DFT results

| compound | symmetry | case | functional | remark | ionisation energy [eV] | lab value |
|---|---|---|---|---|---|---|
| TaTi2O6 | P42/mnm | (001) surface, 17.9 Å film | BLYP | - | 3.21 | - |
| RbAg3Se2(110) surface | #12 | 8.3 Å film | r²SCAN | - | 4.31 | - |
| PbS2 | - | (010)-oriented slab, about 10 Å thick | rMS-RPBEl | - | 4.09 | - |
| HgZnTe2 | I-42d | (110) surface, 13.4 Å film | HSE12s | - | 5.54 | - |
| Ruddlesden-Popper Sr2TiO4(001) surface | #139 | 12.5 Å film | TPSS | - | 4.03 | - |
| Zn6Se5Te(10-10) surface | #157 | 6.0 Å film | DFT-LDA | - | 6.00 | - |
| MgCdZnS3(010) surface | #44 | 7.9 Å film | r²SCAN | - | 6.32 | - |
| InAl2AsSb2(100) surface | #44 | 10.8 Å film | HSE | - | 5.41 | - |
| Pb3CdS2Se2(11-20) surface | #166 | 10.4 Å film | r2SCAN+SOC | - | 4.93 | - |
| MnS2 | #166 | two-dimensional crystal, 2 layers | HSE | - | 5.98 | - |
| SrOs2O6 | P-31m | (10-11) surface, 3.4 Å film | r2SCAN+D3(BJ) | - | 4.49 | - |
| NiAgF2(11-20) surface | #166 | 5.8 Å film | HSE | - | 3.84 | - |
| BeZn3Se4 | R3m | (11-20) surface, 9.7 Å film | GGA-PBEsol | - | 5.73 | - |
| ScInS2 | - | (11-20)-oriented slab, about 7 Å thick (on the ordered crystal's own axes), with Te for the outermost S | mTASK | - | 4.66 | - |
| InAlSe2 | P-1 | (100) surface, 9.9 Å film | r²SCAN | - | 5.03 | - |
| SnPt2Se6 | - | two-dimensional crystal | vdW-DF-cx | - | 5.97 | - |
| MgBiS2Br(100) surface | #12 | 12.6 Å film | GGA-PBEsol | - | 5.24 | - |
| PtSSe | #8 | two-dimensional crystal, 2 layers | r2SCAN+D3(BJ) | doubtful | 5.61 | - |
| GeS(11-20) surface | #160 | 5.6 Å film | DFT-LDA | - | 4.93 | GeS (orthorhombic layered, Pnma): ionisation energy 5.74 eV (XPS) |
| FrNbF6 | R-3 | (11-20) surface, 8.1 Å film | r²SCAN | - | 9.91 | - |
| Pb2SSe(110) surface | #141 | 8.5 Å film | HISS+SOC | - | 5.24 | - |
| Ge2Si | P2/m | (001) surface, 9.7 Å film, hydrogen-capped | vdW-DF3-opt2 | - | 4.77 | - |
| beta-PbO2 | P42/mnm | (100) surface, 12.5 Å film | r²SCAN | - | 7.89 | - |
| CsIF | I4/mmm | (110) surface, 9.3 Å film | PBEsol+D3 | - | 5.01 | - |
| Cd4ZnSe2Te3(11-20) surface | #160 | 6.6 Å film | optPBE-vdW | - | 5.57 | - |
| Sr2TeBr2(11-20) surface | #164 | 4.7 Å film | r²SCAN | - | 5.40 | - |
| YScN2(110) surface | #141 | 16.6 Å film | r2SCAN+D3(BJ)-ATM | - | 3.14 | - |
| Mg2Cd3STe4(11-20) surface | #160 | 6.7 Å film | HISS | - | 6.19 | - |
| HfS2 | R-3m | sheet, 2 layers | HSE12 | - | 7.20 | - |
| Hf2Zr2S7Se | Cm | sheet, 1 layer | DFT-LDA | - | 6.36 | - |
| AgCuAl2Te4(100) surface | #121 | 6.1 Å film | HSE | - | 5.64 | - |
| Mg2Cd3S3Se2(100) surface | #44 | 8.3 Å film | AM05 | - | 5.84 | - |